ε-ZrH2 (I4/mmm), at 16 GPa
functional: PET-MAD-S 1.6 (machine-learned potential)
atomic volume: 8.1 Å³/atom
experimental value: ZrH2 (I4/mmm) at ambient pressure: volume 9.25 Å³/atom (diffraction)

TaNbMoP3 (#156)
functional: r2SCAN
atomic volume: 15.4 Å³/atom

Mo (#229), +1.6% (001) biaxial strain
functional: spline MEAM (force field)
atomic volume: 16.2 Å³/atom
experimental value: unstrained Mo (Im-3m): volume 15.57 Å³/atom (diffraction)

NaInO2 (R-3m)
functional: SevenNet-l3i5 (machine-learned potential)
atomic volume: 12.9 Å³/atom

fcc Cu
functional: GFN1-xTB (tight binding)
atomic volume: 14.0 Å³/atom
experimental value: volume 11.49 Å³/atom (180 K, diffraction)

fcc Ir (Fm-3m), at 5 GPa
functional: PET-MAD-S 1.6 (machine-learned potential)
atomic volume: 14.0 Å³/atom
experimental value: Ir (Fm-3m) at ambient pressure: volume 14.15 Å³/atom (diffraction)

B1 LaSe
functional: PBE
atomic volume: 28.4 Å³/atom
experimental value: volume 27.82 Å³/atom (diffraction)

NiAs-type VP
functional: PBEsol
atomic volume: 12.9 Å³/atom
experimental value: volume 13.62 Å³/atom (diffraction)

antifluorite Li2O, 8 GPa
functional: rigid-ion Morse (force field)
atomic volume: 7.8 Å³/atom
experimental value: Li2O (Fm-3m) at ambient pressure: volume 8.26 Å³/atom (diffraction)

rutile MgF2 (P42/mnm), at 6 GPa
functional: LDA
atomic volume: 10.1 Å³/atom
experimental value: MgF2 (P42/mnm) at ambient pressure: volume 10.73 Å³/atom (diffraction)

rock-salt ScSb (#225)
functional: r2SCAN
atomic volume: 25.5 Å³/atom
experimental value: volume 24.87 Å³/atom (diffraction)

Hf2Li (#139)
functional: PBEsol
atomic volume: 20.4 Å³/atom